Computed values

r²SCAN gives Ba2CdAs2 [Cmc2_1, #36] a volume of 33 Å³/atom. Experimentally, Ba2CdAs2 (Cmc21) has a volume of 32.18 Å³/atom (150 K, diffraction).
r²SCAN predicts that SrNi5Ge3 [Cmcm, #63] (non-spin-polarized) has a volume of 15 Å³/atom.
r2SCAN+U gives V4O9F2 [I4mm] a volume of 16 Å³/atom.
r²SCAN predicts that MoBeB [Cmcm] has a volume of 10 Å³/atom.